PBEsol predicts that monoclinic Zr<sub>4</sub>CN<sub>3</sub> (space group No. 12) has an average volume per atom of 12.1 Å3/atom.
WC predicts that trigonal ScInGa<sub>2</sub>O<sub>6</sub> (space group No. 164) (SL with (m, n) = (1, 1)) has a m<sub>e</sub>* of 0.29 m0.
PBE predicts that TaNbO4F2 (space group Pmma) (2 + 2 superlattice) (remark: doubtful) has a m<sub>e</sub>* of 0.54 m0.
PBE gives tetragonal RhPt (space group No. 129) (SL with (m, n) = (2, 2)) a density of 16.69 g cm⁻³, an avg. NN distance r<sub>NN</sub> of 2.708 angstrom, a lattice parameter a of 2.750 angstrom, a unit cell dimension c of 7.846 angstrom, an avg. distance from Pt to its 12 NNs of 2.789 angstrom and an avg. distance from Rh to its 12 NNs of 2.728 angstrom.
PBE gives monoclinic Ir<sub>2</sub>Cu<sub>3</sub>Ni<sub>3</sub> (space group No. 10) (SL with (m, n) = (3, 3)) an average volume per atom of 12.5 Å3/atom.
LDA predicts that cubic Ta<sub>3</sub>Sn (space group No. 223) has a formation energy per atom of -0.08 eV/atom.
PET-MAD-S 1.6 (machine-learned potential) gives CsNaTe (space group P4/nmm) a formation energy per atom of -1.26 eV/atom.
Experiment gives PdSi (Pnma) a volume of 14.51 Å³/atom (diffraction). PBEsol gives MnP-type PdSi (space group Pnma) an average volume per atom of 14.6 Å3/atom.
MACE-MPA-0 (machine-learned potential) gives monoclinic NiPdSi<sub>2</sub> (space group No. 11) an average volume per atom of 13.4 Å3/atom.
As measured, CsCdBr3 (P63mc) has a volume of 34.87 Å³/atom (293 K, diffraction). LAK predicts that CsCdBr3 (space group P63/mmc) has an average volume per atom of 35.5 Å3/atom.
PBEsol gives TaNb3As2P2 (space group Pmm2) an average DOS within approximately ±0.4 eV of the Fermi level of 0.237 states/eV per atom.
SevenNet-0+D3(BJ) (machine-learned potential) gives monoclinic MgZnSn<sub>2</sub>O<sub>6</sub> (space group No. 6) (SL with (m, n) = (1, 1)) an incompressibility of 156 GPa.